Calculations on ZnRh (Pm3̄m) with r²SCAN yield an elastic constant C44 of 105.9 GPa, a Poisson's ratio (Hill average) of 0.319, a longitudinal speed of sound in a polycrystal of 5.297 km/s, a transverse speed of sound in a polycrystal of 2.733 km/s and an elastic Debye temperature of 382.7 K.
Calculations on Nb₄BCTe₂ (P3̄m1) with SevenNet-0 (machine-learned potential) yield an elastic constant C44 of 51.57 GPa.
Calculations on HgCd₄S₄Se (I4̄m2) with PET-OMAD-S (machine-learned potential) yield an elastic constant C44 of 22.92 GPa.
Calculations on Mn2Si5 (P4/mmm) with MACE-MPA-0 (machine-learned potential) yield an elastic constant C44 of 69.49 GPa, a Poisson's ratio (Hill average) of 0.280, a longitudinal speed of sound in a polycrystal of 7.582 km/s, a transverse speed of sound in a polycrystal of 4.192 km/s and an elastic Debye temperature of 582.5 K.
With PET-OMAD-S+D3(BJ) (machine-learned potential), we obtain for InGaSe₂ (P6₃mc) an elastic constant C44 of 8.54 GPa.
Calculations on Hg₅S₄Se (R3m) with MACE-MPA-0 (machine-learned potential) yield an elastic constant C44 of 12.05 GPa, a Poisson's ratio (Hill average) of 0.360, a longitudinal speed of sound in a polycrystal of 3.007 km/s, a transverse speed of sound in a polycrystal of 1.407 km/s and an elastic Debye temperature of 155.6 K.
With SevenNet-l3i5 (machine-learned potential), we obtain for RuCoAl2 (P4/mmm) an elastic constant C44 of 79.97 GPa, a Poisson's ratio (Hill average) of 0.315, a longitudinal speed of sound in a polycrystal of 6.591 km/s, a transverse speed of sound in a polycrystal of 3.428 km/s and an elastic Debye temperature of 489.7 K.
Calculations on SnSSe (R3m) with optB88-vdW yield an elastic constant C44 of -3.85 GPa.
Calculations on Mn3Fe3Si2 (P-6m2) with PET-OMat-S (machine-learned potential) yield an elastic constant C44 of 49.77 GPa, a Poisson's ratio (Hill average) of 0.321, a longitudinal speed of sound in a polycrystal of 5.962 km/s, a transverse speed of sound in a polycrystal of 3.062 km/s and an elastic Debye temperature of 455.6 K.
With SevenNet-l3i5 (machine-learned potential), we obtain for ZrCrN₂ (P6̄) an elastic constant C44 of 16.90 GPa, a Poisson's ratio (Hill average) of 0.417, a longitudinal speed of sound in a polycrystal of 6.621 km/s, a transverse speed of sound in a polycrystal of 2.498 km/s and an elastic Debye temperature of 379.9 K.
Calculations on SiGe (R3) with PBE (remark: doubtful) yield an elastic constant C44 of 51.45 GPa, a Poisson's ratio (Hill average) of 0.194, a Vickers hardness (empirical estimate) of 7.812 GPa, a longitudinal speed of sound in a polycrystal of 5.677 km/s, a transverse speed of sound in a polycrystal of 3.497 km/s and an elastic Debye temperature of 424.8 K.
With PBEsol, we obtain for HgZnSe₂ (P6₃mc) an elastic constant C44 of 16.93 GPa, a Poisson's ratio (Hill average) of 0.348, a longitudinal speed of sound in a polycrystal of 3.434 km/s, a transverse speed of sound in a polycrystal of 1.660 km/s and an elastic Debye temperature of 188.5 K.
With SevenNet-l3i5 (machine-learned potential), we obtain for PbSi₁₁ (P3m1) an elastic constant C44 of 26.08 GPa, a Poisson's ratio (Hill average) of 0.304, a longitudinal speed of sound in a polycrystal of 5.936 km/s, a transverse speed of sound in a polycrystal of 3.147 km/s and an elastic Debye temperature of 372.4 K.
With SevenNet-0 (machine-learned potential), we obtain for KLaRuO₄ (I4mm) (remark: doubtful: the cell is unstable against strain in DFT) an elastic constant C44 of 24.79 GPa.
With optB88-vdW, we obtain for FeCo₃ (Pm3̄m) an elastic constant C44 of 127.2 GPa, a largest spin moment on one atom of 2.529 μB, a Poisson's ratio (Hill average) of 0.316, a longitudinal speed of sound in a polycrystal of 6.058 km/s, a transverse speed of sound in a polycrystal of 3.141 km/s and an elastic Debye temperature of 471.1 K.
With rev-vdW-DF2, we obtain for Au an elastic constant C44 of 30.69 GPa, a Poisson's ratio (Hill average) of 0.437, a longitudinal speed of sound in a polycrystal of 3.138 km/s, a transverse speed of sound in a polycrystal of 1.048 km/s and an elastic Debye temperature of 136.7 K. As measured, it has a C44 of 42 GPa (fcc), a Poisson's ratio of 0.42, a longitudinal speed of sound of 3210 m/s (polycrystal), a transverse speed of sound of 1200 m/s, or 1.2 km/s (293 K, hard-drawn) and a Debye temperature of 170 K (fcc).
With MACE-MPA-0 (machine-learned potential), we obtain for ilmenite-type NaNbO3 (R-3) an elastic constant C44 of 23.17 GPa, a Poisson's ratio (Hill average) of 0.277, a longitudinal speed of sound in a polycrystal of 5.358 km/s, a transverse speed of sound in a polycrystal of 2.974 km/s and an elastic Debye temperature of 414.0 K.
Calculations on FeNi3S8 (R-3) with MACE-MPA-0 (machine-learned potential) yield an elastic constant C44 of 66.14 GPa, a Poisson's ratio (Hill average) of 0.257, a longitudinal speed of sound in a polycrystal of 6.517 km/s, a transverse speed of sound in a polycrystal of 3.728 km/s and an elastic Debye temperature of 509.6 K.
Calculations on SnSi₇ (P4̄m2) (same cell size and shape as GeSi₇) with PBEsol yield an elastic constant C44 of 62.94 GPa, a Poisson's ratio (Hill average) of 0.295, a longitudinal speed of sound in a polycrystal of 7.378 km/s, a transverse speed of sound in a polycrystal of 3.977 km/s and an elastic Debye temperature of 483.4 K.
Calculations on ZrCuP (P-62m) with SevenNet-l3i5 (machine-learned potential) yield an elastic constant C44 of 64.02 GPa, a Poisson's ratio (Hill average) of 0.354, a longitudinal speed of sound in a polycrystal of 5.408 km/s, a transverse speed of sound in a polycrystal of 2.570 km/s and an elastic Debye temperature of 347.7 K.
Calculations on Mo with RPBE yield an elastic constant C44 of 101.0 GPa. In experiments on Mo (Im-3m), the C44 is 110 GPa (single crystal, 293 K, ultrasonic).
Calculations on Li5MoNAs2 (P4/mmm) with MACE-MPA-0 (machine-learned potential) yield an elastic constant C44 of 36.02 GPa.
Calculations on rock-salt NbC (Fm3̄m) with r²SCAN yield an elastic constant C44 of 177.7 GPa, a Poisson's ratio (Hill average) of 0.224, a longitudinal speed of sound in a polycrystal of 8.758 km/s, a transverse speed of sound in a polycrystal of 5.223 km/s and an elastic Debye temperature of 768.1 K. Experiment gives it a C44 of 150 GPa (rock salt, single crystal), a Poisson's ratio of 0.227 and a Debye temperature of 761 K (calorimetric, per gram-atom basis, average or preferred value, low-temperature heat capacity).
Calculations on Ta₅WN₆ (P3̄1m) with SevenNet-l3i5 (machine-learned potential) yield an elastic constant C44 of 126.1 GPa.